First-principles data

BaMgCu2P2 (P-3m1) / r2SCAN meta-GGA / average volume per atom 18.7 Å³ per atom
chalcopyrite silver aluminum selenide / DFT-LDA / average volume per atom 23.3 Å³ per atom [lab value: volume = 23.83 Å³/atom (diffraction)]
In5Ga3Sb8 (R3m) / BEEF-vdW / theoretical band gap E_g 0.00 eV
LaRh2Si2C (I4/mmm) / PBEsol+DMFT / theoretical band gap E_g 0.00 eV
CaSnP2O8 (C2/m) / HSE06+BSE / binding energy of the first direct exciton 0.980 eV / index of refraction n at a wavelength of 589 nm accounting for electron-hole attraction 1.736
β-indium monoselenide, +1% uniaxial strain along [11-20], other dimensions held / RS-DDH / theoretical smallest valence-to-conduction band gap at the same k-point 1.193 eV [lab value: InSe (P63/mmc): band gap = 1.34 eV (as the energy of the lowest free exciton, at 17 K, by optical absorption, on a single crystal)]
HgZnS2 (Pmn2_1) / HSE06 hybrid DFT / a-axis lattice constant 3.987 angstrom / length of lattice vector b 8.038 angstrom / cell parameter along the c axis 5.672 angstrom / ρ_calc 6.031 g/cc / mean NN distance 2.397 angstrom
Y2Ni2GeSi (P-6m2), on the lattice of La2Ni2GeSi / MGGAC / near-Fermi-level density of states (DOS, window half-width ≈ 0.2 eV) 0.818 states/eV per atom
wurtzite cadmium oxide / HISS+SOC / theoretical smallest valence-to-conduction band gap at the same k-point 1.866 eV [lab value: CdO (phase not stated): smallest direct gap = 2.28 eV (100 K, thermoreflectance)]
mitrofanovite Pt3Te4 / rVV10 (remark: without LO-TO splitting) / highest phonon wavenumber at q = 0 (without LO–TO splitting) 144 cm⁻¹ [lab value: Pt3Te4 (R-3m): highest zone-centre phonon = 187.2 cm⁻¹ (film, Raman)]
Bi2SeS (R3m) / DFT-LDA / near-Fermi-level density of states (DOS, window half-width ≈ 0.2 eV) 0.391 states/eV per atom / mean carrier speed at the Fermi energy 7.104 10⁵ m/s
NbRhAl2 (P4/mmm) / revTPSS / enthalpy of formation -0.69 eV per atom
SrMgZnIn2 (I-4m2) / GGA-PBEsol / enthalpy of formation -0.28 eV per atom
RhPt2Al3 (P4/mmm) / SCAN / average volume per atom 13.6 Å³ per atom
magnesium niobate (C2/m) / N12 (remark: doubtful) / electron band mass 1.57 m0
K4Pd2TeSe3 (Cm) / WC (remark: doubtful: it includes the strain energy of another functional's geometry) / formation energy referenced to the Immm phases of K2PdSe2 and K2PdTe2 10.41 meV/atom
MoCd4 (Im-3m), on the lattice of MoIn4 / PBEsol+DMFT / max. long-lived d moment (PM state) 2.011 μB / largest instantaneous d-shell magnetic moment 2.503 μB
YScAl2N4 (P4mm) / GGA-PBEsol / average volume per atom 10.9 Å³ per atom
Mg4STe3 (Cm), +2% biaxial strain in the (001) plane, other dimensions held / HSE06 hybrid DFT / theoretical smallest valence-to-conduction band gap at the same k-point 2.630 eV
Ti2Ta (Cmcm) / HSE06 hybrid DFT / enthalpy of formation 0.10 eV per atom
Sc3Sb2Se (Immm) / WC / theoretical band gap E_g 0.00 eV
Na2SrGeCl6 (R3), on the lattice of Ag2SrGeCl6 / evGW0@PBEsol / theoretical smallest valence-to-conduction band gap at the same k-point 6.245 eV
ZnAlNO (Pmc21) / HSE06 hybrid DFT / theoretical band gap E_g 3.44 eV
PdCu4As (F-43m) / RPA@r2SCAN / enthalpy of formation 0.04 eV per atom